DFT results

Q: What does DFT (PBEsol) give for FeNi (Pmmn, No. 59)?
A: The magnetic moment per atom is 1.56 μB per atom.
As measured, Fe0.5Ni0.5 (alloy, Fm-3m) has a saturation moment per atom of 1.65 μB (magnetisation).

Task: estimate the PET-OMat-S (machine-learned potential) result for AuCo5Sn2 (Amm2, No. 38).
Answer: shear modulus (VRH average) 42.73 GPa and Young's modulus E in the Hill approximation 116.2 GPa

Q: What does DFT (PBE) give for yttrium scandate (P2/m, No. 10)?
A: The average Y-site bond length (7 nearest neighbors) is 2.345 angstrom.

Task: estimate the SevenNet-0 (machine-learned potential) result for NbO8Sm2V (I-4, No. 82).
Answer: elastic stiffness c44 36.28 GPa, ν (Hill average) 0.366, longitudinal acoustic velocity (polycrystalline average) 5.361 km s⁻¹, transverse elastic wave velocity in the polycrystal 2.463 km s⁻¹ and elastic-constant Debye temperature TD 349.7 K